When a neutral vacant selenium site (Va_Se) (site 5 of 6) in HfZrSnSe6 (P3m1, No. 156) (calculated in a cell of 36 atoms) is calculated with DFT (PBE) (remark: doubtful: the moment doesn't fit the electron count, so bands are partly filled on this k-mesh), the theoretical maximum bandgap in the neighbourhood of the Fermi energy is 0.304 eV and the theoretical E_gap (HOMO-LUMO) is 0.000 eV.
When S substituting for P (next to 3 Ga and 1 In) in InGa5P3As3 (Pm) (1 in 6) is calculated with DFT (PBEsol), the theoretical maximum bandgap in the neighbourhood of the Fermi energy is 0.347 eV and the theoretical E_gap (HOMO-LUMO) is 0.000 eV.
Experiment gives PbI2 (P63mc) a band gap of 2.39 eV (film, differential reflectance). When bismuth replacing lead (Bi_Pb) in 4H-lead diiodide (1/8 substitution) is calculated with hybrid DFT (HSE06) (remark: doubtful: the moment doesn't fit the electron count, so bands are partly filled on this k-mesh), the theoretical maximum bandgap in the neighbourhood of the Fermi energy is 2.230 eV, the theoretical E_gap (HOMO-LUMO) is 0.000 eV, the net magnetic moment of the simulation cell (spin only) is 0.500 μB and the max. atomic spin moment ms is 0.183 μB.
We ran DFT (PBEsol) on a neutral vacant zinc site (Va_Zn) (site 2 of 3) in MgZn5O6 (R3, No. 146) (calculated in a cell of 24 atoms) (remark: doubtful: the moment doesn't fit the electron count, so bands are partly filled on this k-mesh) and found that its theoretical maximum bandgap in the neighbourhood of the Fermi energy is 1.337 eV and its theoretical E_gap (HOMO-LUMO) is 0.000 eV.
We ran PBEsol0 on ordered AlP0.5As0.5 (R3m, No. 160) (+1.2% biaxial strain in the (0001) plane ({111} of the parent cubic lattice)) and found that its theoretical maximum bandgap in the neighbourhood of the Fermi energy is 2.707 eV and its theoretical E_gap (HOMO-LUMO) is 2.707 eV.
We ran DFT (r2SCAN) on yttrium oxytelluride (I4/mmm, No. 139) and found that its theoretical maximum bandgap in the neighbourhood of the Fermi energy is 1.429 eV and its theoretical E_gap (HOMO-LUMO) is 1.429 eV.
We ran hybrid DFT (HSE06) on a neutral I-on-Cl antisite in H12CrN4Cl2I (C2/m) (40-atom cell) and found that its theoretical maximum bandgap in the neighbourhood of the Fermi energy is 3.643 eV, its theoretical E_gap (HOMO-LUMO) is 3.643 eV, its net magnetic moment of the simulation cell (spin only) is 6 μB and its max. atomic spin moment ms is 2.954 μB.
We ran r2SCAN+D4 on BiSb3Se6 (Cm, No. 8) and found that its theoretical maximum bandgap in the neighbourhood of the Fermi energy is 0.260 eV and its theoretical E_gap (HOMO-LUMO) is 0.260 eV.
When a neutral vacant nitrogen site (Va_N) in ordered In0.5Ga0.25Al0.25N (I-4, No. 82) (calculated in a cell of 32 atoms) is calculated with DFT (r2SCAN), the theoretical maximum bandgap in the neighbourhood of the Fermi energy is 1.724 eV and the theoretical E_gap (HOMO-LUMO) is 0.000 eV.
We ran DFT (LDA) on Li2TaNbO6 (R3) and found that its theoretical maximum bandgap in the neighbourhood of the Fermi energy is 3.416 eV and its theoretical E_gap (HOMO-LUMO) is 3.416 eV.
Experiment gives undoped BN (phase not stated) a band gap of 6.4 eV (300 K, indirect). When sulfur replacing nitrogen (S_N) in wurtzite boron nitride (1/18 substitution) is calculated with PBE0, the theoretical maximum bandgap in the neighbourhood of the Fermi energy is 5.098 eV and the theoretical E_gap (HOMO-LUMO) is 0.000 eV.
When a neutral Li vacancy (site 5 of 6) in Li6GeMoO8 (P2) (32-atom cell) is calculated with DFT (PBE), the theoretical maximum bandgap in the neighbourhood of the Fermi energy is 2.522 eV and the theoretical E_gap (HOMO-LUMO) is 0.000 eV.